First-principles data

S [No. 152] by rSCAN (remark: doubtful: it relaxed to a cell whose proportions differ from the given one's by over 8%; without LO-TO splitting) → ω_max(Γ) 490 cm-1; vs observed: S (orthorhombic (rhombic), Fddd): highest zone-centre phonon 477 cm⁻¹ (100 K, Raman-active Ag internal mode, Raman scattering)
NbS2, atomically thin sheet, +3% biaxial strain in its plane by PBEsol → D(E_F) 1.020 states/eV per atom, elastic strain energy 24.59 meV/atom, average in-plane stress σ_2D (+ tensile, − compressive) 4.054 N/m
rhombohedral V2O3 by PBEsol (remark: not the ground state) → V/N 9 A^3/atom; vs observed: volume 9.86 Å³/atom (diffraction)
Ti2Al3C4 [No. 194] by PET-MAD-S 1.6 (machine-learned potential) → G_H 144.9 GPa, polycrystalline Young's modulus (Hill) 340.4 GPa, C11 388.1 GPa, C12 122.2 GPa, C13 65.95 GPa, C33 305.1 GPa
K2BaGeO4 [No. 82], at 6 GPa by WC → orientationally averaged effective hole mass (harmonic average) 1.984 m_0
LaMnO3 [R-3c], spins ferromagnetic by PBEsol → ΔH_f -2.7 eV per atom; vs observed: LaMnO3 (Pnma): formation enthalpy -1425 kJ/mol, or -2.954 eV/atom (298.15 K, experimental standard enthalpy)
BeSe [No. 216], on the lattice of BeS by r2SCAN+D4 → G_H 69.79 GPa, polycrystalline Young's modulus (Hill) 181.4 GPa, C11 212.1 GPa, C12 120.4 GPa, C44 92.52 GPa
NbSiC2 [No. 186] by r2SCAN → DOS within ~0.4 eV of E_F 0.387 states/eV per atom